Calculated properties

orthorhombic ZnTa2O6 (zinc tantalate) (Imm2); hybrid DFT (HSE06); mean atomic volume: 12.1 Å^3/atom [experiment: ZnTa2O6 (Pbcn): volume 11.32 Å³/atom (diffraction)]
(001) tetragonal Nb2Sn surface (I4/mmm), 9.1 Å film; MVS; DOS within ~0.2 eV of E_F: 0.830 states/eV per atom
CaPtAl (P4/nmm), (100) surface, 6.3 Å film; DFT (PBEsol) (remark: doubtful); DOS within ~0.2 eV of E_F: 0.482 states/eV per atom
(010) orthorhombic Ti2TaAl3 surface (Cmmm), 11.9 Å film; HISS; calculated bandgap energy: 0.00 eV
trigonal Sc3RhCu2 (P-3m1); SevenNet-l3i5 (machine-learned potential); Voigt–Reuss–Hill shear modulus: 31.61 GPa; aggregate Young's modulus Y (VRH): 86.36 GPa; C11: 149.2 GPa; C12: 85.66 GPa; C13: 87.13 GPa; C33: 147.9 GPa
orthorhombic V2TaNbO8 (Immm), neutral vacant vanadium site (Va_V), 36-atom cell; DFT (PBEsol); DOS within ~0.4 eV of E_F: 0.423 states/eV per atom; spin polarisation in the vicinity of the Fermi level: 77.76 %; total magnetic moment per cell: 6.797 Bohr magnetons; largest local magnetic moment (spin contribution): 1.376 Bohr magnetons
orthorhombic La5NiTe2 (Pbam); PBEsol+DMFT; largest long-lived d-shell local moment in the paramagnetic state: 0.115 Bohr magnetons; highest instantaneous on-site magnetic moment of the d electrons: 1.047 Bohr magnetons; quasiparticle mass enhancement 1/Z: 1.051
orthorhombic BaTeSe (Imm2), neutral vacant Ba site (Va_Ba) (next to 3 Se and 4 Te), 36-atom cell; hybrid DFT (HSE06); DOS within ~0.4 eV of E_F: 0.195 states/eV per atom
tetragonal Zn2GeSiN4 (I-42m); hybrid DFT (HSE06); lattice constant a: 4.307 Å; lattice parameter c: 9.251 Å
tetragonal In2SbBi (P-4m2), Al incorporated on the In sublattice (Al_In), 1 in 16; r²SCAN+D4; energy of substitution: 0.11 eV
InNbO3, neutral vacant Nb site (Va_Nb) in a sheet, 30-atom cell; DFT (PBEsol); calculated energy separation between the highest filled and lowest empty states: 0.793 eV
tetragonal Y2ZrAs3 (I4/mmm); PET-OMat-S (machine-learned potential); Voigt–Reuss–Hill shear modulus: 52.27 GPa; aggregate Young's modulus Y (VRH): 130.5 GPa; C11: 150.7 GPa; C12: 82.98 GPa; C13: 23.67 GPa; C33: 216.0 GPa
(100) orthorhombic AlB2PAs2 surface (Imm2), 8.8 Å film; PET-OMat-S+D3(BJ) (machine-learned potential); surface energy γ: 1.31 J/m²
Mg6S5Se (C2/m), (010) surface, 16.6 Å film; r²SCAN+D3(BJ); valence band maximum below the vacuum level: 5.22 eV
PtSSe (Cm); HSE06+D3; lattice constant a: 21.71 Å; cell parameter along the b axis: 3.622 Å; lattice parameter c: 6.273 Å; mass density: 8.613 g/cm3; average distance from each atom to its closest neighbor: 2.417 Å; conventional-cell β: 106.8 degrees
monoclinic La2Ag3Cu2 (C2/m), neutral vacant La site (Va_La), 28-atom cell; DFT (PBEsol); DOS within ~0.4 eV of E_F: 0.571 states/eV per atom
SnPtO4 (Cmmm), (100) surface, 13.1 Å film; HSEsol; electron affinity: 6.82 eV
NiAs-type TiSe (P63/mmc), Pd substituting for Ti, 1 in 18; DFT (PBEsol); energy of substitution: 2.12 eV
K3Ag5F8 (Amm2); optB88-vdW (remark: doubtful: it includes the strain energy of another functional's geometry); formation energy from the elements: -1.87 eV/atom
InRhBr6 (C2), sheet, 1 layer; vdW-DF-cx; hole effective mass (harmonic mean over directions): 4.956 mₑ
delafossite LaCuO2 (R-3m), S incorporated on the O sublattice (S_O), 1 in 16; hybrid DFT (HSE06); calculated largest gap near E_F: 3.650 eV; calculated energy separation between the highest filled and lowest empty states: 3.650 eV
GeTiTe3, P incorporated on the Te sublattice (P_Te) in a sheet, 1 in 24; DFT (PBEsol) (remark: doubtful: a missing or small moment may come from starting with too little spin, or none); energy of substitution: 0.22 eV
(11-20) trigonal YGa3Al2 surface (P-3m1), 6.8 Å film; r²SCAN+SOC; work function: 3.89 eV
Cu2ZnSnS4 (I-42m), Ca substituting for Zn, 1 in 4; M11; calculated largest gap near E_F: 5.911 eV; calculated energy separation between the highest filled and lowest empty states: 5.911 eV